## Ba2Cd(BO3)2 [C2/m]
DFT-HSE06 results
theoretical minimum vertical gap between the valence and conduction bands: 5.19 eV

## kesterite-type Cu₂ZnGeSe₄
DFT-HSE06 results
theoretical minimum vertical gap between the valence and conduction bands: 1.05 eV
measured: band gap 1.38 eV (powder, diffuse reflectance)

## Pb₂ScOsO₆ [C2/m, #12]
DFT-r2SCAN results
theoretical minimum vertical gap between the valence and conduction bands: 1.01 eV

## RbNa2Zn3As3 [P6322]
DFT-r2SCAN results
theoretical minimum vertical gap between the valence and conduction bands: 0.70 eV